First-principles data

Crystal	Symmetry	Theory	Result	measured
KAgCd	Imm2	isotropic Eliashberg theory in r2SCAN	T<sub>c</sub> (isotropic Migdal–Eliashberg) 0.0 K	-
monoclinic ordered Ga<sub>0.25</sub>Al<sub>0.75</sub>N	Pm	G0W0 with spin-orbit coupling	theoretical energy band gap 5.52 eV	Ga0.25Al0.75N (alloy, wurtzite, P63mc): band gap 5.25 eV (film, 300 K, deep-UV photoluminescence)